Simulation summary

According to PBE, NbO₄Ti (space group P4̄m2) has an average volume per atom of 11 Å^3/atom.
According to optB86b-vdW, Mo₂NbS₈W (space group Imm2) (remark: doubtful: it includes the strain energy of another functional's geometry) has a formation energy of -1.1 eV per atom.
According to PBE, AlGeLa₃ (space group Pm3̄m) (remark: without LO-TO splitting) has a highest-frequency Γ mode without LO–TO splitting of 201 cm⁻¹.
At the GFN1-xTB (tight binding) level, ordered Ge₀.₂₅Si₀.₇₅ (space group Imm2) (+1.5% (010) biaxial strain) (remark: without LO-TO splitting) shows a highest-frequency Γ mode without LO–TO splitting of 422 cm⁻¹. In experiments on Ge0.25Si0.75 (diamond-type random alloy, Fd-3m), the highest zone-centre phonon is 502 cm⁻¹ (film, 300 K, Raman scattering).